{"compound": "Sc2O3", "space_group": "R-3c", "method": "r²SCAN", "elastic shear modulus [GPa]": 89, "E [GPa]": 231, "experiment": "Sc2O3 (Ia-3): Young's modulus = 229 GPa (powder, sonic resonance); Sc2O3 (cubic, Ia-3): shear modulus = 90 GPa (293 K)"}
{"compound": "MgZr3N", "space_group": "Cmcm", "method": "r²SCAN", "elastic shear modulus [GPa]": 66, "E [GPa]": 164}
{"compound": "Hf5Ti2CuAl", "space_group": "Cmmm", "method": "r²SCAN", "elastic shear modulus [GPa]": 52, "E [GPa]": 134}
{"compound": "Sc2NbWC3H", "space_group": "R-3m", "method": "r²SCAN", "elastic shear modulus [GPa]": 156, "E [GPa]": 374}